Simulation summary

AlAgSiTe₄ (space group No. 82), neutral Te self-interstitial, 35-site supercell, all Δμ = 0 relative to the elemental phases by mBEEF (remark: doubtful: it includes the strain energy of another functional's geometry) → E_form 2.20 eV
Ta2Si (space group I4/mcm), Mn substituting for Si, 1 in 8 by vdW-DF3-opt2 → density of states N(E) averaged over approximately EF ± 0.4 eV 0.630 states/eV per atom
RbAgS3 (space group C2/c), (001) surface, 7.0 Å film by hybrid DFT (HSE06) → mean nearest-neighbour distance 2.379 Å, geometric slab thickness excluding atomic radii 5.834 Å, minimum atomic pair distance r_min 2.068 Å
Mo3Al2C (space group P4132), Fe substituting for Mo, 1 in 12 by PBEsol+DMFT → max. long-lived d moment (PM state) 1.506 μ_B, max. instantaneous d moment 2.189 μ_B
KVCl6 (space group F-43m), (110) surface, 10.2 Å film by DFT (r2SCAN) → electron affinity 6.56 eV
SnZn₅Ca₆ (100) (space group No. 71), 7.7 Å thin film by DFT (LDA) → surface energy γ 1.01 J m⁻²
Sn₄Pd₇NiHf₄ (space group No. 215) by BEEF-vdW (remark: doubtful: the cell and its end members may not have kept one structure) → mixing enthalpy with respect to Fm-3m HfPd₂Sn and Fm-3m HfNi₂Sn 8.990 meV/atom
MoNa₂Cl₂F₄ (space group No. 12) by DFT (r2SCAN) (remark: doubtful) → computed energy band gap 0.93 eV
Zn₃Hg₄Te₇ (space group No. 8), Cu incorporated on the Hg sublattice (site 4 of 4), 1 of 12 replaced by hybrid DFT (HSE06) → computed largest energy gap near the Fermi level 0.523 eV, computed HOMO-LUMO gap 0.000 eV
PbCa₄Te₅ (space group No. 139) by r2SCAN+rVV10 → volume 32.5 Å³ per atom
Ag₃K₃Sb₂ (space group No. 166) by DFT (LDA) → conduction-band effective mass 0.19 m_e
ScTeI (space group No. 59), 2D form, 2 layers thick by HSE06+D3 → computed minimum direct band gap 1.544 eV, mh* (harmonic average over directions) 0.260 m_e
FeCoPt2 (space group Cm) by EAM (force field) → volume 12.8 Å³ per atom
Pd₂Mg₄Sr (space group No. 136), neutral vacant Mg site, 28-site supercell, all Δμ = 0 relative to the elemental phases by DFT (r2SCAN) → E_form 1.45 eV
W₃FeB₄ (space group No. 7) by DFT-PBEsol → net spin moment 0.11 μ_B/atom
Ir₃Nb (space group No. 194) by MACE-MPA-0 (machine-learned potential) → bulk modulus B0 358 GPa
NiPt₃ (space group No. 166) by hybrid DFT (HSE06) → net spin moment 0.52 μ_B/atom
Zn₃LiIr₂Mg₂ (space group No. 21) by DFT-PBEsol → density of states N(E) averaged over approximately EF ± 0.4 eV 0.350 states/eV per atom
Ni₈Co₃Fe (10-10) (space group No. 162), 11.0 Å thin film by hybrid DFT (HSE06) (remark: doubtful: the cells may be in different spin or electronic states, so their differences needn't come from the stated change) → electron work function 4.25 eV
ScInTe2, (10-10) film, about 11 Å thick (on the ordered crystal's own axes), with Au for the outermost In by DFT (r2SCAN) (remark: doubtful: the cells may differ in a second way, such as a distortion that only some of them made, so their differences needn't come from the stated change) → electron work function 4.80 eV
Ba2YO3F (space group P4/nmm), (100) surface, 8.7 Å film by BLYP → surface energy γ 0.62 J m⁻²
PdAgZn2 (space group Fm-3m), (110) surface, 4.3 Å film by r2SCAN+D3(BJ) → electron work function 4.21 eV
TiHf₃C₄ (space group No. 64) by DFT-PBEsol → volume 12.4 Å³ per atom
Ni2AgIn (space group P-6m2) by optB88-vdW → density of states N(E) averaged over approximately EF ± 0.4 eV 0.935 states/eV per atom
NbCsP₂O₈ (space group No. 12), N incorporated on the O sublattice (site 1 of 3), 1 of 24 replaced by DSH (remark: doubtful) → computed largest energy gap near the Fermi level 4.293 eV
MoMgF₆ (space group No. 12), 2D form, layer number N = 1 by vdW-DF-C09 → largest on-site spin moment 1.584 μ_B
SnGe₄S₂Te₃ (space group No. 8), neutral vacant Te site (site 2 of 3), cell size N_atoms = 30 by DFT (r2SCAN) → avg. 1NN radial relaxation around the defect (+ outward, − inward) -0.740 Å, largest displacement of a host atom 3.470 Å
NiAu2In, (100) film, about 8 Å thick ({110} on the underlying tetragonal axes), with Sn for the outermost In by hybrid DFT (HSE06) → computed energy band gap 0.00 eV
RhIr₂Mg₆, film with its surfaces parallel to the (0001) planes, thickness: approx. 8 Å, indexing: ordered cell, substitution: In for outermost Mg by DFT-PBEsol → electron work function 3.75 eV
In₃Rh₇ (space group No. 2), neutral vacant Rh site (site 4 of 4), supercell of 30 atoms, under indium-rich conditions by hybrid DFT (HSE06) (remark: doubtful: it includes the strain energy of another functional's geometry) → E_form 1.08 eV
indium(I) bromide (space group No. 63) by PBEsol+D3 → computed largest energy gap near the Fermi level 0.680 eV, computed HOMO-LUMO gap 0.680 eV; vs experiment: band gap = 2.13 eV (single crystal, 2 K, wavelength-modulated absorption)
PdMo₂V₃ (space group No. 123) by DFT (r2SCAN) → density of states N(E) averaged over approximately EF ± 0.4 eV 0.965 states/eV per atom